Calculated properties

Ga2Al2SbAs3 in Amm2, neutral As-on-Sb antisite defect, 48-site supercell by r2SCAN meta-GGA → calculated largest gap near E_F 0.828 eV, calculated energy gap between occupied and unoccupied states 0.828 eV
ordered Sc0.8In0.2N in R-3m, neutral F interstitial defect, 30-site supercell by GGA-PBE → calculated largest gap near E_F 0.810 eV, calculated energy gap between occupied and unoccupied states 0.000 eV
layered Li2MnO3 in C2/m, neutral O vacancy (site 2 of 2), 36-atom cell by r2SCANh → calculated largest gap near E_F 2.808 eV, calculated energy gap between occupied and unoccupied states 2.808 eV, net magnetic moment of the simulation cell (spin only) 0.000 μB, maximum atom-resolved spin moment 3.028 μB [measured: undoped Li2MnO3 (C2/m): band gap = 2.17 eV (powder, diffuse reflectance)]
ThHf2O6 in P-31m, neutral O vacancy defect, 27-site supercell by GGA-PBEsol → calculated largest gap near E_F 2.885 eV, calculated energy gap between occupied and unoccupied states 1.038 eV